Calculated properties

Within DFT-LDA, Ti2N in Pmmn is found to have a volume of 12 Å³ per atom. Experiment gives Ti2N (I41/amd) a volume of 12.58 Å³/atom (diffraction).
Within r²SCAN+D3(BJ), zinc silicon diarsenide in Pna2₁, #33 (remark: doubtful: it includes the strain energy of another functional's geometry) is found to have a formation energy of -0.3 eV per atom. In the lab, ZnSiAs2 (I-42d) shows a formation enthalpy of -92.9 kJ/mol.